NaN3 (R-3m), (10-10) surface, 8.4 Å film by PBEsol → surface energy 0.41 J/m2
Nb1 Pd1 Si1 (No. 62) by r2SCAN → formation energy -0.72 eV/atom
CrRh8 (I4/mmm) by MVS → density of states within about 0.4 eV of the Fermi level 1.101 states/eV per atom
Au4 In1 Mg1 Sc2, (112̄0) thin film, roughly 12 Å in thickness, a {110} face of the cubic parent, outermost indium substituted with tin by HSEsol → work function 4.05 eV
CdP₂ (cadmium diphosphide) (No. 33), point defect Pt_P (site 1 of 2), site fraction 1/32 by OFR2 → computed widest gap near the Fermi level 0.955 eV, computed gap between filled and empty levels 0.000 eV; vs expt.: undoped CdP2 (P43212): band gap 2.02 eV (single crystal, 293 K)
Sc7 Y1 (No. 225), neutral point defect Oᵢ, Y-rich environment, 32 atoms per supercell by MACE-MPA-0 (machine-learned potential) → formation energy -6.24 eV
In3AlAs4 (Fmm2) by DD-PBE0 → computed band gap 0.69 eV
Ba3Sr2Pt (Immm), (010) surface, 12.3 Å film by r2SCAN → mean distance to the nearest neighbour 3.477 Å, distance between the film's outermost nuclei 9.576 Å, shortest distance between two atoms 3.015 Å
Ge3 Ir2 Ti3 (No. 189), neutral point defect V_Ge, 24-site supercell by r2SCAN+SOC (remark: doubtful: the average over energy may be far from the value at the Fermi level itself, and can even change the other way) → density of states within about 0.4 eV of the Fermi level 0.634 states/eV per atom
I4 Li1 Na3 (No. 65), neutral point defect V_Li, 32-atom supercell, elemental reference states by PBEsol → formation energy 3.44 eV
Pt1 Ta1 (No. 129) by PBEsol (remark: without LO-TO splitting) → highest zone-center phonon frequency 181 cm-1
ScInN2 (Pmma), (010) surface, 8.1 Å film by MACE-MPA-0 (machine-learned potential) → surface energy 1.63 J/m2
Mg9In2Sn (P4/mmm), neutral Mg vacancy (site 4 of 4), 24-atom cell by r2SCAN → density of states within about 0.4 eV of the Fermi level 0.387 states/eV per atom
B2 F2 O3 Sn1 (No. 157) by r2SCAN+rVV10 → lattice constant a 4.497 Å, lattice constant c 4.670 Å; vs expt.: a = 4.507 Å (single crystal, single-crystal X-ray diffraction)
In1 O8 Sc1 W2 (No. 164) by vdW-DF-cx (remark: doubtful: it includes the strain energy of another functional's geometry) → formation energy -2.41 eV/atom
Ge1 Sb4 Se7 (No. 164) by r2SCAN+rVV10 → lattice constant a 4.018 Å, lattice constant c 22.56 Å
MnGa (R-3m), Fe substituting for Mn (site 1 of 3), 1 in 13 by r2SCAN → substitution energy -0.35 eV
Si1 Ta1 V1 (No. 189) by r2SCAN → density of states within about 0.4 eV of the Fermi level 0.416 states/eV per atom, spin polarisation near the Fermi level -22.25 %, shear modulus (Hill average) 126.2 GPa, Young's modulus (Hill average) 314.8 GPa, elastic constant C11 371.1 GPa, elastic constant C12 118.3 GPa
AgCd2GaSe4 (I-42m), (100) surface, 6.0 Å film by LDA → ionization energy 5.70 eV
Co2 Ir1 Pt1 (101̄0) surface (No. 166), 7.6 Å thin film by r2SCAN → surface energy 2.26 J/m2
O7 Ta2 Th1 (No. 12), point defect N_O (site 1 of 7), site fraction 1/28 by r2SCAN → substitution energy 5.16 eV
Sc2Ni2O7 (Fd-3m) by HSE06 → lattice constant a 9.413 Å
Hf1 S2 Se2 Ta1 (No. 12), 2D sheet, 2 layers thick by HSE06+D3(BJ) (remark: doubtful) → work function 5.04 eV
Ge1 Si4 Sn1 (100) surface (No. 119), 6.0-Å-thick slab passivated with hydrogen by HSE06 → electron affinity 3.18 eV
Mo1 V5 (100) surface (No. 12), 11.0 Å thin film by PBEsol → density of states within about 0.2 eV of the Fermi level 1.489 states/eV per atom
Ni1 Ta1 Ti2 (110) surface (No. 123), 4.2 Å thin film by SOGGA → work function 4.22 eV
SnAs (tin arsenide) (No. 194), (101̄0) surface plane, 13.7 Å thin film by HSE06 → density of states within about 0.2 eV of the Fermi level 0.272 states/eV per atom
In3 N2 P1 (100) surface (No. 44), 3.7 Å thin film by HSE06 → electron affinity 3.55 eV
Al1 Cr1 Se3 (No. 11), 2D sheet, 2 layers thick by r2SCAN+rVV10 → net magnetic moment 0.60 μB/atom
Hf1 S5 Se1 Sn2 (No. 8) by PET-MAD-S 1.6+D3(BJ) (machine-learned potential) → formation energy -0.98 eV/atom
Cr1 F6 Na1 (No. 225) by SevenNet-l3i5 (machine-learned potential) → lowest optical phonon at the zone centre (negative if imaginary) -38.17 cm⁻¹
TeO₃ (tellurium trioxide), point defect N_O in a sheet, site fraction 1/24 by HSEsol → ionization energy 9.68 eV